First-principles data

caesium carbonate [P21/c]
functional: rev-vdW-DF2
V/N: 20.7 Å^3/atom
measured: volume 21.21 Å³/atom (diffraction)

antifluorite lithium telluride
functional: DFT (PBE)
V/N: 23.1 Å^3/atom
measured: volume 22.93 Å³/atom (diffraction)